Computed values

r2SCAN meta-GGA run on calcium metavanadate (CaV2O6) (C2/m), Re dopant on a vanadium site (Re_V), 16.7% Re finished: lattice parameter a = 10.28 angstrom, b lattice parameter = 3.702 angstrom, lattice parameter c = 7.083 angstrom, average nearest-neighbor distance at the 5-coordinate dopant site = 1.853 angstrom, relative change in mean atomic volume = 2.656 %
HSE06 hybrid DFT run on triclinic La2O9W2, Ti dopant on a La site (TiLa) (site 1 of 2), 1 in 4 finished: lattice parameter a = 6.996 angstrom, b lattice parameter = 7.357 angstrom, lattice parameter c = 7.293 angstrom, average nearest-neighbor distance at the 9-coordinate dopant site = 2.496 angstrom, relative change in mean atomic volume = -2.500 %
r2SCAN meta-GGA run on c-boron arsenide, In dopant on a B site (InB), 1 in 27 finished: lattice parameter a = 4.841 angstrom, average nearest-neighbor distance at the 4-coordinate dopant site = 2.401 angstrom, relative change in mean atomic volume = 3.473 %
DFT (PBEsol) run on B2CoFe2 (P4/mbm) finished: lattice parameter a = 5.388 angstrom, lattice parameter c = 2.845 angstrom, mass density = 7.729 g/cm^3, mean nearest-neighbor separation = 2.017 angstrom, shortest interatomic contact = 1.842 angstrom
HSE06 hybrid DFT run on chalcopyrite AgInS2 (I-42d), Te substituting for S, 1 in 16 finished: lattice parameter a = 5.955 angstrom, lattice parameter c = 11.43 angstrom, average nearest-neighbor distance at the 4-coordinate dopant site = 2.760 angstrom, relative change in mean atomic volume = 2.017 %
r2SCAN meta-GGA run on Pt4Ni2GeSi2 (Pm), In substituting for Si (site 2 of 2), 1 in 8 finished: lattice parameter a = 6.422 angstrom, b lattice parameter = 3.598 angstrom, lattice parameter c = 6.339 angstrom, average nearest-neighbor distance at the 9-coordinate dopant site = 2.665 angstrom, relative change in mean atomic volume = 2.450 %
DFT (PBEsol) run on Hf4VN4 (I4/m) finished: lattice parameter a = 6.899 angstrom, lattice parameter c = 4.510 angstrom, mass density = 12.70 g/cm^3, mean nearest-neighbor separation = 2.146 angstrom, shortest interatomic contact = 2.138 angstrom
r2SCAN meta-GGA run on Mg15Sb (P-6m2) finished: lattice parameter a = 6.381 angstrom, lattice parameter c = 10.26 angstrom
DFT (PBEsol) run on hafnium silicate (HfSiO4) (I41/amd) finished: lattice parameter a = 6.582 angstrom, lattice parameter c = 5.966 angstrom [measured: a = 6.572, c = 5.963 Å (zircon-type tetragonal, earlier structure determination)]
r2SCAN meta-GGA run on β-silicon nitride (P63/m), Ag dopant on a Si site (AgSi), 1 in 18 finished: lattice parameter a = 7.648 angstrom, lattice parameter c = 2.939 angstrom, average nearest-neighbor distance at the 4-coordinate dopant site = 2.032 angstrom, relative change in mean atomic volume = 2.839 %
r2SCAN meta-GGA run on Ag3BiSe4 (Pmn21), As dopant on a Se site (AsSe) (site 1 of 3), 1 in 16 finished: lattice parameter a = 8.486 angstrom, b lattice parameter = 7.444 angstrom, lattice parameter c = 7.130 angstrom, average nearest-neighbor distance at the 4-coordinate dopant site = 2.584 angstrom, relative change in mean atomic volume = -0.603 %
r2SCAN meta-GGA run on GaGeSnY2 (P21/m), Al dopant on a Ga site (AlGa), 1 in 6 finished: lattice parameter a = 4.244 angstrom, b lattice parameter = 8.667 angstrom, lattice parameter c = 6.333 angstrom, average nearest-neighbor distance at the 9-coordinate dopant site = 2.975 angstrom, relative change in mean atomic volume = 0.289 %
r2SCAN meta-GGA run on AlGa3N2P2 (Amm2), Zn dopant on a Ga site (ZnGa) (site 1 of 2), 1 in 18 finished: lattice parameter a = 3.454 angstrom, b lattice parameter = 7.073 angstrom, lattice parameter c = 9.989 angstrom, average nearest-neighbor distance at the 4-coordinate dopant site = 2.215 angstrom, relative change in mean atomic volume = -0.181 %
r2SCAN meta-GGA run on B4VZr (P6/mmm) finished: lattice parameter a = 3.078 angstrom, lattice parameter c = 6.582 angstrom
DFT (PBEsol) run on Co2Ta (Fd-3m) finished: lattice parameter a = 6.644 angstrom [measured: a = 6.761 Å (C15, 298 K)]
r2SCAN meta-GGA run on RhTa (P4/nmm), Mo dopant on a Ta site (MoTa), 1 in 16 finished: lattice parameter a = 3.256 angstrom, lattice parameter c = 6.017 angstrom, average nearest-neighbor distance at the 14-coordinate dopant site = 2.934 angstrom, relative change in mean atomic volume = -0.418 %
r2SCAN meta-GGA run on AgGa6Sn (P4/mmm), Cu dopant on an Ag site (CuAg), 1 in 4 finished: lattice parameter a = 4.266 angstrom, lattice parameter c = 8.275 angstrom, average nearest-neighbor distance at the 12-coordinate dopant site = 2.848 angstrom, relative change in mean atomic volume = -1.225 %
r²SCAN+D3(BJ) run on HfS3Se5Sn3 (P3m1), Bi dopant on a Sn site (BiSn) (site 1 of 3), 1 in 9 finished: lattice parameter a = 3.765 angstrom, lattice parameter c = 24.54 angstrom, average nearest-neighbor distance at the 6-coordinate dopant site = 2.783 angstrom, relative change in mean atomic volume = 1.062 %
r2SCAN meta-GGA run on FeAl6 (Cmcm), Co substituting for Al (site 3 of 3), 1 in 24 finished: lattice parameter a = 7.427 angstrom, b lattice parameter = 6.347 angstrom, lattice parameter c = 8.590 angstrom, average nearest-neighbor distance at the 11-coordinate dopant site = 2.698 angstrom, relative change in mean atomic volume = -1.405 %
HSE06 hybrid DFT run on Ruddlesden-Popper barium orthostannate, C dopant on an O site (CO) (next to 1 Sn), 1 in 20 finished: lattice parameter a = 4.171 angstrom, lattice parameter c = 13.36 angstrom, average nearest-neighbor distance at the doped site = 2.177 angstrom, relative change in mean atomic volume = 1.656 %
r2SCAN meta-GGA run on Br3CuFeI (P1), Se dopant on a Br site (SeBr) (site 2 of 3), 1 in 12 finished: lattice parameter a = 5.815 angstrom, b lattice parameter = 5.895 angstrom, lattice parameter c = 6.798 angstrom, average nearest-neighbor distance at the 2-coordinate dopant site = 2.283 angstrom, relative change in mean atomic volume = -1.206 %
r2SCAN meta-GGA run on AlLa9Sn2 (P4/mmm), Sb dopant on a Sn site (SbSn), 1 in 4 finished: lattice parameter a = 5.018 angstrom, lattice parameter c = 15.09 angstrom, average nearest-neighbor distance at the 12-coordinate dopant site = 3.555 angstrom, relative change in mean atomic volume = -0.399 %
r2SCAN meta-GGA run on BPd2 (Pnnm) finished: lattice parameter a = 4.705 angstrom, b lattice parameter = 5.142 angstrom, lattice parameter c = 3.145 angstrom [measured: a = 4.692, b = 5.127, c = 3.11 Å (diffraction, on the paper's own axes)]
r2SCAN meta-GGA run on Al2AsGa4Sb5 (Cm) finished: lattice parameter a = 7.442 angstrom, b lattice parameter = 4.300 angstrom, lattice parameter c = 21.04 angstrom, mass density = 5.014 g/cm^3, mean nearest-neighbor separation = 2.608 angstrom, average distance d_avg from As to the 4 nearest atoms = 2.553 angstrom
r2SCAN meta-GGA run on Al6NiRu5 (P4/mmm), Au dopant on a Ru site (AuRu) (site 2 of 3), 1 in 20 finished: lattice parameter a = 2.985 angstrom, lattice parameter c = 17.66 angstrom, average nearest-neighbor distance at the 8-coordinate dopant site = 2.682 angstrom, relative change in mean atomic volume = 0.540 %
r2SCAN meta-GGA run on N4NbTaV2 (P-6m2), C dopant on a N site (C_N) (next to 3 Ta and 3 V), 1 in 16 finished: lattice parameter a = 2.884 angstrom, lattice parameter c = 10.71 angstrom, average nearest-neighbor distance at the 6-coordinate dopant site = 2.127 angstrom, relative change in mean atomic volume = 0.268 %
r2SCAN meta-GGA run on Pt9Sn2Zn (P4/mmm), Sb dopant on a Sn site (SbSn), 1 in 8 finished: lattice parameter a = 3.983 angstrom, lattice parameter c = 11.95 angstrom, average nearest-neighbor distance at the 12-coordinate dopant site = 2.849 angstrom, relative change in mean atomic volume = 0.146 %
r²SCAN+rVV10 run on GeAs2Te4 (R-3m), S substituting for Ge, 1 in 4 finished: lattice parameter a = 4.094 angstrom, lattice parameter c = 38.95 angstrom, average nearest-neighbor distance at the 6-coordinate dopant site = 2.942 angstrom, relative change in mean atomic volume = -3.015 %
r2SCAN meta-GGA run on Cd3Zn5Te8 (Cm), Sb substituting for Te (site 6 of 8), 1 in 24 finished: lattice parameter a = 7.653 angstrom, b lattice parameter = 4.420 angstrom, lattice parameter c = 29.38 angstrom, average nearest-neighbor distance at the 4-coordinate dopant site = 2.703 angstrom, relative change in mean atomic volume = -0.178 %
HSE06 hybrid DFT run on O4TiV (Pca21), Fe dopant on a vanadium site (Fe_V), 1 in 8 (remark: doubtful: the cells may differ in a second way, such as a distortion that only some of them made, so their differences needn't come from the stated change) finished: lattice parameter a = 5.101 angstrom, b lattice parameter = 5.400 angstrom, lattice parameter c = 9.119 angstrom, relative change in mean atomic volume = 0.676 %
DFT (PBEsol) run on arsenic pentaselenide (As2Se5) (Fdd2) finished: lattice parameter a = 11.75 angstrom, b lattice parameter = 29.70 angstrom, lattice parameter c = 5.895 angstrom
r2SCAN meta-GGA run on BaGa2Si2 (Cmcm) finished: lattice parameter a = 4.281 angstrom, b lattice parameter = 10.74 angstrom, lattice parameter c = 9.972 angstrom, mass density = 4.821 g/cm^3, mean nearest-neighbor separation = 2.630 angstrom, shortest interatomic contact = 2.413 angstrom